Compound  Symmetry  Case  Functional  Remark  Result  observed
AgAu  #187  -  LDA  -  heat of formation -0.03 eV/atom  Ag0.5Au0.5 (alloy, Fm-3m): formation enthalpy -0.95 kcal/mol, or -0.0412 eV/atom (solid solution)
silica  #40  -  PET-OMAD-S (machine-learned potential)  -  cell volume per atom 15.4 Å³/atom  SiO2 (P3221): volume 12.56 Å³/atom (diffraction)
TiSTe  #187  at 3 GPa  rVV10  -  net magnetic moment μ 0.04 μ_B/atom  -
ordered Sc0.5In0.5N  #25  -  PET-OMat-S (machine-learned potential)  -  frequency of the lowest Γ-point optical mode (negative values denote imaginary frequencies) 89.74 1/cm; direction-averaged lattice contribution to the thermal conductivity at 300 K 7.431 W/mK; isotropic average of the lattice thermal conductivity tensor at 300 K in the absence of isotopic disorder 7.435 W/mK  -
BiTl2Ag3O6  #12  -  HSE06  -  average electron effective mass 1.23 m₀  -
zinc-blende CdTe  F-43m  +2% biaxial strain in the (110) plane  bond-order (force field)  -  cell volume per atom 34.9 Å³/atom  unstrained CdTe (F-43m): volume 34.01 Å³/atom (diffraction)
Li4CuBr5  R3m  -  vdW-DF-cx  -  reciprocal of the direction-averaged inverse hole effective mass 1.148 m₀  -
Li4NF  #166  -  HSE06  -  calculated energy band gap 1.94 eV  -
CaHfSb  P4/nmm  -  HSE12s  -  density of states within about 0.2 eV of the Fermi energy 0.270 states/eV per atom  -
ordered Ga0.625In0.375P  #156  -  PBEsol  -  cell volume per atom 22.0 Å³/atom  -
MnZnP  #129  -  SOGGA  -  density of states within about 0.2 eV of the Fermi energy 0.592 states/eV per atom; spin polarisation near the Fermi level 0.83 %; maximum atom-resolved spin moment 0.745 Bohr magnetons  -
Sn3CdTe4  #123  -  r2SCAN+SOC  -  heat of formation -0.28 eV/atom  -
AlTi2HfB  #123  -  HSE06  -  cell volume per atom 16.4 Å³/atom  -
Zn3Sc2Os  P4/mmm  -  LDA (VWN)  doubtful  density of states within about 0.2 eV of the Fermi energy 0.371 states/eV per atom  -
Ga2InCa  #63  -  SevenNet-0 (machine-learned potential)  -  GH 7.32 GPa; aggregate Young's modulus Y (VRH) 20.71 GPa; Poisson's ratio (Voigt–Reuss–Hill average) 0.414; longitudinal sound speed in the polycrystalline material 3.070 km/s; transverse acoustic velocity vT in polycrystalline form 1.173 km/s; Debye temperature (elastic) 139.4 K  -
2H-CuYO2  -  -1.6% biaxial strain in the (10-10) plane  r²SCAN  -  ΔE vs. the undeformed cell 6.975 meV atom⁻¹; average in-plane stress (tensile positive) -4.445 GPa  -
ThCdK2S4  #10  -  r²SCAN  -  one-third of the trace of the high-frequency dielectric tensor 4.668; n_avg (long-wavelength limit, mean over directions) 2.161  -
ordered Mg0.5Cd0.5S  #115  -  r²SCAN  -  ε(0) 7.5  -
RhTaP  #189  -  r²SCAN  -  intrinsic resistivity at 300 K 100.2 μΩ·cm  -
Cu3K3P2  #166  at 1 GPa  r²SCAN  -  calculated energy band gap 1.40 eV  -
Mg7S3SeTe3  #160  -  r²SCAN  -  calculated energy band gap 1.94 eV  -
InNaH4  #63  -  r²SCAN  -  average electron effective mass 0.62 m₀  -
Cs4BeSb2  R-3m  -  r²SCAN  -  average electron effective mass 0.33 m₀  -
ditantalum silicide  #140  +2.4% uniaxial strain along [100], other dimensions held  r²SCAN  without LO-TO splitting  highest phonon wavenumber at q = 0 (without LO–TO splitting) 430 1/cm  -